Simulation summary

AgCu2Lu2 (space group P4/mbm, #127)
functional: r2SCAN
density: 10.23 g/cm³
energy above competing phases: 27 meV/atom
cohesive energy: 4.12 eV/atom
states at Fermi level: 0.82 per eV per atom

HfMoP (space group P-62m), (10-10) surface
functional: r2SCAN
surface energy: 2.38 J/m2

zinc-blende InP, Na dopant on an In site (Na_In)
functional: the study of a defect (r²SCAN, against HSE06's band edges, with one trapped carrier's self-interaction removed)
defect's formation energy in mid-gap, under the growth that favours it: 2.42 eV

ZnAu5Sc6 (space group Cmmm, #65)
functional: r2SCAN
density: 9.48 g/cm³
energy above competing phases: 0 meV/atom
cohesive energy: 4.35 eV/atom
states at Fermi level: 0.58 per eV per atom

AgAu (space group R-3m), (10-11) surface
functional: r2SCAN
surface energy: 1.04 J/m2

Rh3LuC (space group Pm-3m, #221), (111) face
functional: r2SCAN
surface energy: 1.99 J/m2

CdPt2Sb (space group Pbcm, #57), (210) face
functional: r²SCAN+rVV10
work function: 4.57 eV

PdMg15S16 (space group Im-3m, #229)
functional: r²SCANh
magnetic moment: 0.00 μB/atom

Bi4AgTe6I (space group P3m1, #156), without spin polarization
functional: r²SCAN+D4
calculated least direct gap: 0.58 eV

ordered Mg0.2Hg0.8Te (space group I-4, #82)
functional: derived from HSE06, and from the study of doping limits (r²SCAN+rVV10, against HSE06's band edges)
span between the two doping limits: 0.99 eV

GaCdAgTe3 (space group Cm, #8)
functional: r²SCANh
volume: 32.1 Å³/atom

La4Y11S22 (space group C2/m)
functional: r²SCAN+rVV10
bulk modulus: 77 GPa

MgNaSb (space group P4/nmm, #129)
functional: r2SCAN
density: 3.41 g/cm³
energy above competing phases: -118 meV/atom
cohesive energy: 2.44 eV/atom

Sr2O2F2 (space group C2/m, #12)
functional: the study of doping limits (r²SCAN+rVV10, against HSE06's band edges)
p-type doping limit above the valence-band top: 0.02 eV

FeBa16Ge15Si16 (space group R3, #146)
functional: r2SCAN
volume: 26.6 Å³/atom

half-Heusler ScNiSb (space group F-43m)
functional: r²SCAN+rVV10
formation energy: -0.99 eV/atom

Ir3Ni (space group I4/mmm, #139), without spin polarization
functional: r2SCAN
volume: 13.4 Å³/atom

CdMg5O6 (space group C2/m, #12)
functional: r2SCAN
electrons' distance to the next band at their edge: 3.66 eV
holes' least distance to the next band, among the states near their edge: 0.39 eV
hole mass in the lightest direction: 0.69 mₑ
hole mass in the heaviest direction: 6.21 mₑ
distance from the holes' edge to the other spin's: 0.00 eV
holes' distance to the next band at their edge: 0.63 eV

LiScSe2O8 (space group I-4, #82)
functional: r2SCAN
electronic permittivity: 3.75
lowest optical vibration at Γ: 114 cm⁻¹
highest vibration at Γ, with the longitudinal shift: 921 cm⁻¹

Sc3Ga2Ge3 (space group Cmcm), (001) surface
functional: r2SCAN
surface energy: 0.82 J/m2

Mn13Ge2 (space group P-1, #2), (001) face
functional: r2SCAN
adsorption energy of H by r2SCAN: -0.71 eV
adsorption energy of N by r2SCAN: -1.33 eV
adsorption energy of H less that of N by r2SCAN: 0.619 eV

jeppeite (Ti6K2O13)
functional: r2SCAN
bulk modulus: 128 GPa

Be3Nb (space group R-3m, #166)
functional: r2SCAN
calculated band gap: 0.00 eV

Nb4TiC4 (space group I4/m, #87)
functional: r2SCAN
remark: the magnetic order is undecided
magnetic moment: 0.00 μB/atom

cubic perovskite CsCaF3 (space group Pm-3m)
functional: a hybrid's calculation of manganese's light (HSE06 ΔSCF on r²SCAN+U's structure, scaled to measurement)
energy of Mn²⁺'s emission: 2.315 eV

ordered Ta0.5Nb0.5S2 (space group Pmmn, #59)
functional: r²SCAN+D4
magnetic moment: 0.00 μB/atom

Ba2TiO4 (space group P21/c), (10-1) surface
functional: r2SCAN
surface energy: 0.67 J/m2

CoVGe (space group Pnma, #62)
functional: r2SCAN
density: 7.78 g/cm³
energy above competing phases: 98 meV/atom
cohesive energy: 4.69 eV/atom
states at Fermi level: 0.24 per eV per atom

ZrPbO4 (space group I4_1/a, #88)
functional: r2SCAN
remark: no self-trapped carrier was found
electron self-trapping energy: 0.00 eV
self-trapping energy of an electron on a metal or metalloid: 0.00 eV

Hf2ZrSnN (space group Cmcm)
functional: r2SCAN
magnetic moment: 0.00 μB/atom

Ta2Nb2Ru (space group I4/mmm)
functional: r2SCAN
volume: 17.0 Å³/atom

scheelite WCaO4
functional: r²SCAN+rVV10
density: 6.24 g/cm³
energy above competing phases: -130 meV/atom
cohesive energy: 6.56 eV/atom
observed: density 6.1 g/cm³ (scheelite, synthetic)